DFT results

DFT (PBE) gives CaCo2O4 (C2/c) (remark: not the ground state) a density of 4.739 g/cm³, a mean distance to the nearest neighbour of 1.906 Å, a lattice constant a of 7.657 Å, a lattice constant b of 9.659 Å, a lattice constant c of 5.543 Å and a β of the conventional cell of 130.6 °.
DFT (PBE) predicts that Bi1 Cd2 (P6̄m2) has a density of 8.707 g/cm³, a mean distance to the nearest neighbour of 3.146 Å, a lattice constant a of 5.510 Å, a lattice constant c of 3.146 Å and a shortest distance from Bi to another atom of 3.146 Å.
DFT (r2SCAN) predicts that SnSi3O8 (P3m1) has a density of 2.366 g/cm³, a mean distance to the nearest neighbour of 1.627 Å, a lattice constant a of 5.423 Å, a lattice constant c of 9.120 Å and a mean distance from the Sn site to its 4 nearest neighbours of 1.879 Å.
rev-vdW-DF2 gives lead metastannate (P4mm) a density of 8.879 g/cm³, a mean distance to the nearest neighbour of 2.152 Å, a lattice constant a of 4.103 Å, a lattice constant c of 4.155 Å and a mean distance from the Sn site to its first shell of neighbours of 2.018 Å. As measured, PbSnO3 (phase not stated) has a density of 8.1 g/cm³.
DFT (r2SCAN) gives K5 Li1 Se3 (P6̄2m) a density of 2.297 g/cm³, a mean distance to the nearest neighbour of 2.933 Å, a lattice constant a of 8.734 Å, a lattice constant c of 4.806 Å and a mean distance from the Li site to its 3 nearest neighbours of 2.483 Å.
DFT (PBEsol) predicts that lithium (Im3̄m) has a density of 0.574 g/cm³, a mean distance to the nearest neighbour of 2.965 Å, a lattice constant a of 3.424 Å and a mean distance from the Li site to its 8 nearest neighbours of 2.965 Å. When Li (Im-3m) is measured, the density is 0.534 g/cm³ (bc cubic, 293 K) and a = 3.5 Å (bcc, 298 K).
DFT (PBEsol) gives Hf2 O8 Si1 Ti1 (I4̄m2) a density of 6.762 g/cm³, a mean distance to the nearest neighbour of 1.786 Å, a lattice constant a of 6.687 Å, a lattice constant c of 6.162 Å and a mean distance from the Ti site to its 4 nearest neighbours of 1.789 Å.
DFT (PBE) gives As1 B2 N1 (P4̄m2) a density of 4.744 g/cm³, a mean distance to the nearest neighbour of 1.788 Å, a lattice constant a of 2.998 Å, a lattice constant c of 4.306 Å and a mean distance from the As site to its 4 nearest neighbours of 1.990 Å.
DFT (PBEsol) gives Ag3 In1 S2 (Ibam) a density of 5.726 g/cm³, a mean distance to the nearest neighbour of 2.443 Å, a lattice constant a of 7.606 Å, a lattice constant b of 9.244 Å, a lattice constant c of 8.291 Å and a mean distance from the In site to its 4 nearest neighbours of 2.993 Å.
rev-vdW-DF2 predicts that AlN (P63/mmc) has a density of 2.204 g/cm³, a mean distance to the nearest neighbour of 1.807 Å, a lattice constant a of 3.131 Å, a lattice constant c of 7.278 Å and a mean distance from the Al site to its 3 nearest neighbours of 1.807 Å. Experimentally, AlN (graphite-like (g-AlN), P63/mmc) has a = 3.08 Å (film, few-monolayer epitaxial layer on nitrided Si(111)). Experimentally, AlN (wurtzite, P63mc) has a density of 3.27 g/cm³ (ceramic).
DFT (PBEsol) gives LaAg (Pm-3m) a density of 7.756 g/cm³, a mean distance to the nearest neighbour of 3.250 Å, a lattice constant a of 3.752 Å and a mean distance from the Ag site to its 8 nearest neighbours of 3.250 Å. Experiment gives it a = 3.792 Å (1.8 K, neutron diffraction).
DFT (PBEsol) gives Bi1 Cl6 Cu1 K2 (Fm3̄m) a density of 3.468 g/cm³, a mean distance to the nearest neighbour of 2.700 Å, a lattice constant a of 10.26 Å and a mean distance from the Bi site to its 6 nearest neighbours of 2.693 Å.
DFT (PBE) gives zinc-blende aluminum phosphide a density of 2.307 g/cm³, a mean distance to the nearest neighbour of 2.384 Å, a lattice constant a of 5.506 Å and a mean distance from the P site to its 4 nearest neighbours of 2.384 Å. Experimentally, it has a density of 2.4 g/cm³ (cubic, 300 K) and a = 5.463 Å (cubic).
PBE+D3(BJ) predicts that As1 F4 I1 (P4/nmm) has a density of 3.636 g/cm³, a mean distance to the nearest neighbour of 1.986 Å, a lattice constant a of 7.286 Å, a lattice constant c of 4.781 Å and a mean distance from the As site to its 4 nearest neighbours of 1.789 Å.
DFT (r2SCAN) predicts that Al1 Ru1 Ta1 Ti1 (P4mm) has a density of 9.314 g/cm³, a mean distance to the nearest neighbour of 2.701 Å, a lattice constant a of 2.959 Å, a lattice constant c of 7.266 Å and a mean distance from the Al site to its 14 nearest neighbours of 3.006 Å.
DFT (PBE) predicts that Bi2 Ca1 Mg2 (P3̄m1) has a density of 5.487 g/cm³, a mean distance to the nearest neighbour of 3.023 Å, a lattice constant a of 4.787 Å, a lattice constant c of 7.726 Å and a mean distance from the Bi site to its 7 nearest neighbours of 3.117 Å. Experimentally, it has a density of 5.8 g/cm³ (Al2CaSi2 type, direct density measurement) and a = 4.733, c = 7.678 Å (CaAl2Si2 type, trigonal, 300 K, neutron powder diffraction).
DFT (PBE) gives gallium(III) telluride (Cc) a density of 5.295 g/cm³, a mean distance to the nearest neighbour of 2.636 Å, a lattice constant a of 7.345 Å, a lattice constant b of 12.88 Å, a lattice constant c of 7.317 Å and a β of the conventional cell of 108.8 °. As measured, Ga2Te3 (sphalerite, F-43m) has a density of 5.75 g/cm³.
DFT (PBEsol) gives Bi1 I6 Na2 Rb1 (Fm3̄m) a density of 3.519 g/cm³, a mean distance to the nearest neighbour of 3.358 Å, a lattice constant a of 12.77 Å and a mean distance from the Na site to its 12 nearest neighbours of 4.516 Å.
DFT (PBE) predicts that N3 Ti1 Zr2 (P2/m) has a density of 6.623 g/cm³, a mean distance to the nearest neighbour of 2.213 Å, a lattice constant a of 5.508 Å, a lattice constant b of 3.181 Å, a lattice constant c of 7.794 Å and a β of the conventional cell of 90.01 °.
DFT (r2SCAN) predicts that As1 Nb2 O10 Ta1 (Pm) has a density of 4.667 g/cm³, a mean distance to the nearest neighbour of 1.823 Å, a lattice constant a of 5.080 Å, a lattice constant b of 3.458 Å, a lattice constant c of 12.20 Å and a β of the conventional cell of 92.14 °.
DFT (r2SCAN) predicts that LiCuH2 (P4/mmm) has a density of 3.831 g/cm³, a mean distance to the nearest neighbour of 1.810 Å, a lattice constant a of 3.374 Å, a lattice constant c of 2.761 Å and a mean distance from the Cu site to its 4 nearest neighbours of 1.687 Å.
DFT (PBEsol) gives Lu1 N8 O6 Si6 Y3 (Cm) a density of 4.872 g/cm³, a mean distance to the nearest neighbour of 1.793 Å, a lattice constant a of 10.69 Å, a lattice constant b of 10.71 Å, a lattice constant c of 4.871 Å and a β of the conventional cell of 90.11 °.
DFT (LDA) gives Hf1 N3 Ta1 Ti1 (P3m1) a density of 12.18 g/cm³, a mean distance to the nearest neighbour of 2.155 Å, a lattice constant a of 3.072 Å, a lattice constant c of 7.497 Å and a mean distance from the Ta site to its 6 nearest neighbours of 2.178 Å.
DFT (PBE) predicts that ScBi2GaO6 (R3) has a density of 7.831 g/cm³, a mean distance to the nearest neighbour of 2.071 Å, a lattice constant a of 5.681 Å, a lattice constant c of 14.31 Å and a mean distance from the Ga site to its 6 nearest neighbours of 2.044 Å.